First-principles data

Mg3CdTe4 (P-43m) (at 4 GPa) was studied in PBEsol, where its theoretical energy band gap equals 2.09 eV. In experiments on Mg3CdTe4 (alloy, F-43m), the band gap is 2.8 eV (film).
Within HSE06, alpha-cristobalite silica (P4_12_12) (+3% uniaxial strain along [001]) is found to have a mean ε_trans of 0.406 %.
MgLa2GeO6 (R-3) (+3% uniaxial strain along [11-20]) was studied in r2SCAN, where its atomic volume equals 11.9 A^3/atom.
Within PBEsol, chalcopyrite silver aluminum selenide (I-42d) (at 2 GPa) is found to have a theoretical energy band gap of 1.17 eV. Experimentally, AgAlSe2 (I-42d) at ambient pressure has a band gap of 2.7 eV (powder, diffuse reflectance).